{"compound": "trigonal intermetallic PtRu₅", "space_group": "P3̄m1, #164", "method": "DFT (PBEsol)", "atomic volume [Å^3/atom]": 13.6}
{"compound": "AlGeSiO6", "space_group": "P2", "system": "+1.6% biaxial strain in the (001) plane", "method": "DFT-LDA", "maximum distance from Ge to its first-shell neighbors [Å]": 1.752, "perpendicular strain ε⊥ along the (001) normal [%]": -2.355}
{"compound": "triclinic Mg₄Zr₂SnSiN₈", "space_group": "P1, #1", "method": "SevenNet-0+D3(BJ) (machine-learned potential)", "atomic volume [Å^3/atom]": 13.2}
{"compound": "2H-copper indium oxide", "space_group": "P6₃/mmc, #194", "method": "DFT (PBEsol)", "atomic volume [Å^3/atom]": 13.7, "experiment": "CuInO2 (R-3m): volume 13.60 Å³/atom (diffraction)"}
{"compound": "tetragonal B₂S₂Te", "space_group": "I4₁md, #109", "system": "-3.6% uniaxial strain along [110]", "method": "GW (G₀W₀@PBE)", "calculated electronic band gap [eV]": 2.51}
{"compound": "monoclinic intermetallic CoNiAl₂", "space_group": "P2₁, #4", "system": "at 9 GPa", "method": "DFT (PBEsol)", "calculated electronic band gap [eV]": 0.00}
{"compound": "wurtzite magnesium oxide", "method": "SCAN", "electron effective mass [m_e]": 0.36}
{"compound": "tetragonal lead tin titanium oxide Pb₂SnTiO₆", "space_group": "P4mm, #99", "method": "DFT (PBEsol)", "remark": "doubtful: it includes the strain energy of another functional's geometry", "formation energy per atom [eV atom⁻¹]": -1.90}
{"compound": "Rb2PdTe2", "space_group": "Immm", "system": "-1.5% biaxial strain in the (001) plane", "method": "DFT-LDA", "energy relative to the unstrained structure [meV per atom]": 3.393, "mean in-plane stress σ∥ (positive = tensile) [GPa]": -1.051}
{"compound": "monoclinic tungsten titanium tin sulfide WTi₂SnS₈", "space_group": "C2/m, #12", "system": "+2% uniaxial strain along [001]", "method": "PET-MAD-S 1.6 (machine-learned potential)", "atomic volume [Å^3/atom]": 21.0}
{"compound": "tetragonal CsRbGe₂Cl₆", "space_group": "P4/mmm, #123", "method": "DFT (PBEsol)", "theoretical density [g/cc]": 3.393, "nearest-neighbor distance averaged over all atoms [Å]": 2.810, "lattice constant a [Å]": 5.205, "length of lattice vector c [Å]": 10.41, "average Ge-site bond length (6 nearest neighbors) [Å]": 2.603}
{"compound": "cubic pyrochlore lead pyrotantalate", "system": "at 12 GPa", "method": "AM05", "atomic volume [Å^3/atom]": 13.0}
{"compound": "rutile tungsten dioxide", "space_group": "P4₂/mnm, #136", "method": "DFT (r2SCAN)", "density of states within about 0.2 eV of the Fermi energy [states/eV per atom]": 0.232}
{"compound": "rhombohedral lead magnesium sulfide PbMgS₂", "space_group": "R3m, #160", "system": "at 2 GPa", "method": "SevenNet-0 (machine-learned potential)", "atomic volume [Å^3/atom]": 27.1}
{"compound": "tetragonal W₃VGeSi₇", "space_group": "I4mm, #107", "method": "DFT (r2SCAN)", "calculated electronic band gap [eV]": 0.00}
{"compound": "monoclinic magnesium cadmium zinc oxide MgCdZn₂O₄", "space_group": "Pm, #6", "system": "+3% shear strain between [100] and [010]", "method": "DFT (PBEsol)", "hole conductivity effective mass (directional harmonic mean) [m_e]": 0.506, "energy relative to the unstrained structure [meV per atom]": 1.101, "τ_shear [GPa]": 0.873}